DFT results

Task: estimate the r²SCAN+rVV10+SOC result for the CdPb4S5 (110) surface [I4] (12.9 Å film).
Answer: IP 4.7 eV

As measured, GdRuSi (P4/nmm) has a saturation moment per atom of 2.133 μB (magnetization).
Q: What does v2-sregTM give for GdRuSi [P4/nmm]?
A: The net magnetization is 2.5 μB/atom.